Computed values

We ran MS-B86bl on a (110) slab of Pd3Te (thickness: approx. 14 Å) and found that its vacuum work function is 4.4 eV. When a (10-10)-oriented surface of rhombohedral barium bismuth oxide (5.3 Å thick film) is calculated with hybrid DFT (HSE06) (remark: doubtful: this k-mesh is coarse for a metal), the vacuum work function is 5.1 eV. When the (010) surface of Ba2Cu3O5 [Immm] (7.9 Å film) is calculated with hybrid DFT (HSE06), the vacuum work function is 4.1 eV. When the (10-11) surface of Ag7In6 [R-3m] (14.4 Å film) is calculated with HSE12, the vacuum work function is 4.2 eV. We ran DFT (PBEsol) on a (100)-oriented surface of La2Ir2Ni [No. 71] (4.3 Å thick film) and found that its vacuum work function is 2.8 eV. When a (110)-oriented surface of Ca3Mg2Ag [No. 123] (5.2 Å thick film) is calculated with r²SCAN+D3(BJ), the vacuum work function is 2.8 eV. We ran DFT (PBEsol) on a (110)-oriented surface of Rb4Hg2O [No. 12] (12.3 Å thick film) and found that its vacuum work function is 1.9 eV. We ran v2-sregTM on the (100) surface of LaIr2B2C [I4/mmm] (5.8 Å film) and found that its vacuum work function is 4.2 eV. We ran DFT (PBEsol) on a (11-20)-oriented surface of yttrium hypocarbide electride (7.1 Å thick film) and found that its vacuum work function is 2.8 eV. Measurements on Y2C (R-3m) find a work function of 2.9 eV (polycrystal, photoelectron spectroscopy). We ran r²SCAN+SOC on a (110)-oriented surface of Zr2TiAu [No. 123] (4.4 Å thick film) and found that its vacuum work function is 3.9 eV. We ran DFT (r2SCAN) on a (0001) slab of Ir2In3 (~11 Å thick, outermost In replaced by Cd) and found that its vacuum work function is 3.9 eV. We ran hybrid DFT (HSE06) on a (110) film of Nb4Mo (about 10 Å thick ({310} on the underlying cubic axes)) and found that its vacuum work function is 3.7 eV. When a (110) slab of niobium(II) oxide (~10 Å thick, outermost Nb replaced by W) is calculated with DFT (PBEsol), the vacuum work function is 4.2 eV. We ran r²SCAN+SOC on a (110)-oriented surface of MgSc2Ir [No. 123] (4.4 Å thick film) and found that its vacuum work function is 3.5 eV. When an ultrathin sheet of Mo4ReS9Te [No. 8] (2 ML) is calculated with DFT (LDA) (remark: doubtful), the vacuum work function is 4.1 eV. We ran DFT (PBEsol) on substitutional arsenic on the tellurium site (next to 3 Ti) in a sheet of ZrTi3Te8 (1 of 24 replaced) (remark: doubtful) and found that its vacuum work function is 5.0 eV.